First-principles data

PBEsol gives BaO<sub>6</sub>PbTi<sub>2</sub> in Amm2, No. 38 (+1.5% (001) biaxial strain, out-of-plane dimension fixed) an effective mass of electrons of 0.83 m_0.
rev-vdW-DF2 predicts that a two-dimensional crystal of ordered GeS<sub>0.5</sub>Se<sub>0.5</sub> (+1% in-plane biaxial strain) has an ionization potential of 4.9 eV.
r²SCAN predicts that Mn<sub>3</sub>O<sub>5</sub>Si in C2/m, No. 12 has a total magnetic moment per atom of 0.0 μ_B/atom.
MACE-MPA-0 (machine-learned potential) predicts that N<sub>3</sub>Nb<sub>2</sub>Ru in I4/mmm, No. 139 (remark: doubtful: it relaxed to a cell whose proportions differ from the given one's by over 8%) has a bulk modulus of 350 GPa.
PBE gives Al3As2Sb in Imm2 (+1.12% shear strain between [100] and [001]) an average nearest-neighbor distance ⟨d<sub>NN</sub>⟩ of 2.514 Å, a d<sub>min</sub>(As–first shell) of 2.487 Å and a maximum distance from As to its first-shell neighbors of 2.518 Å.
SCAN gives HfGeTi2O8 in Pmm2 (-3% biaxial strain in the (001) plane) a hole eff. mass (directional harmonic avg.) of 2.338 m_0.
PBEsol predicts that AsCa<sub>2</sub>Cd<sub>2</sub>I<sub>2</sub>Sb in Fmm2, No. 42 (shear strain of +1.2% between the [001] and [100] directions) has a calculated bandgap energy of 1.1 eV.
PET-MAD-S 1.6 (machine-learned potential) predicts that a two-dimensional crystal of GeIn<sub>2</sub>Te<sub>4</sub> (+0.75% in-plane biaxial strain) has a strain energy of 0.942 meV/atom and a mean in-plane stress (σ<sub>xx</sub> + σ<sub>yy</sub>)/2 (negative in compression) of 0.886 N/m.
PBEsol gives ordered MgS<sub>0.5</sub>Se<sub>0.5</sub> in P-4m2, No. 115 (uniaxially strained by -0.5% along [110]) a static dielectric constant of 7.
When AgMg (Pm-3m) is measured, the volume is 18.16 Å³/atom (diffraction). SCAN gives B2 AgMg an average volume per atom of 17 Å³ per atom.
r²SCAN predicts that AlIn<sub>5</sub>N<sub>6</sub> in P-4m2, No. 115 (+2.25% (001) biaxial strain, out-of-plane dimension fixed) has an average nearest-neighbor distance ⟨d<sub>NN</sub>⟩ of 2.136 Å, a d<sub>min</sub>(N–first shell) of 1.984 Å and a maximum distance from N to its first-shell neighbors of 2.194 Å.
PBE+SOC gives AgNaTe in P4/nmm, No. 129 a formation energy of -0.5 eV atom⁻¹.
PBEsol gives HfO<sub>5</sub>W in Pm, No. 6 (ε<sub>biax</sub> = +1% in the (001) plane) a strain energy of 2.408 meV/atom and a mean biaxial stress (tension positive) of 3.140 GPa.
PBEsol predicts that Ba2SrTi3O9 in P4mm has a hole eff. mass (directional harmonic avg.) of 1.152 m_0.
PBE gives GeNiSTe in R3m, No. 160 a DOS near E<sub>F</sub> (about ±0.2 eV) of 0.626 states/eV per atom and a mean magnitude of the group velocity on the Fermi surface of 6.417 10⁵ m/s.
PBE predicts that NNbTa in Cm, No. 8 has an average volume per atom of 14 Å³ per atom.
PBEsol predicts that Co<sub>3</sub>MgO<sub>4</sub> in Pm, No. 6 has an average distance from the Co site to its 4 nearest neighbors of 1.953 Å.
optB88-vdW predicts that ordered BaHg<sub>0.5</sub>Mg<sub>0.5</sub>O<sub>2</sub> in P4/mmm, No. 123 has a calculated bandgap energy of 0.9 eV.
PBE predicts that As<sub>8</sub>Ni<sub>7</sub>RhRu<sub>8</sub> in Fm-3m, No. 225 has a total magnetic moment per atom of 0.1 μ_B/atom.
In the lab, unstrained CuGaSe2 (I-42d) shows a volume of 21.76 Å³/atom (293 K, diffraction). PBEsol gives CuGaSe<sub>2</sub> in Pmn2<sub>1</sub>, No. 31 (ε<sub>biax</sub> = -1% in the (100) plane) an average volume per atom of 22 Å³ per atom.
PBE gives ordered ZnS<sub>0.5</sub>Se<sub>0.5</sub> in R3m, No. 160 a formation energy of -0.8 eV atom⁻¹.
PBEsol predicts that spinel Co2TiO4 in Fd-3m has an average volume per atom of 10 Å³ per atom.
PBEsol predicts that CoCuNi in Imm2, No. 44 has a formation energy of 0.1 eV atom⁻¹.
PET-OMAD-S+D3(BJ) (machine-learned potential) gives AsHfI in P3m1, No. 156 (+2% (0001) biaxial strain, out-of-plane dimension fixed) a strain energy of 7.098 meV/atom and a mean biaxial stress (tension positive) of 2.154 GPa.
PBEsol gives cubic CsF<sub>3</sub>Pb in Pm-3m, No. 221 (uniaxially strained by -1% along [001]) (remark: without LO-TO splitting) a maximum zone-center phonon frequency (no LO-TO splitting) of 192 cm⁻¹.
PW91 gives In2Hf2O7 in C2/m an effective mass of electrons of 0.48 m_0.
r²SCAN predicts that ordered In<sub>0.75</sub>Al<sub>0.125</sub>Ga<sub>0.125</sub>P in Amm2, No. 38 has a calculated bandgap energy of 0.0 eV.
r²SCAN gives O<sub>4</sub>SiTi in P2, No. 3 an effective mass of electrons of 1.79 m_0.
PBE gives Ba<sub>3</sub>O<sub>9</sub>Ru<sub>2</sub>Ta in P4/mmm, No. 123 (remark: not the ground state) an average volume per atom of 14 Å³ per atom.
revPBE predicts that LaFe2P2 in I4/mmm has a DOS near E<sub>F</sub> (about ±0.2 eV) of 0.733 states/eV per atom.
MACE-MPA-0 (machine-learned potential) gives Pb<sub>4</sub>Se<sub>7</sub>Sn<sub>3</sub> in R-3m, No. 166 a lowest Γ-point phonon frequency excluding acoustic modes (imaginary reported as negative) of 23.40 cm⁻¹.
PBEsol predicts that TiPdSi2 in Pmc21 (-1.2% uniaxial strain along [001]) has a cell length a of 3.749 Å, a b lattice parameter of 4.769 Å, a lattice constant c of 6.445 Å, a calculated density of 6.064 g/cm^3, an average nearest-neighbor distance ⟨d<sub>NN</sub>⟩ of 2.442 Å and a d<sub>min</sub>(Ti–first shell) of 2.447 Å.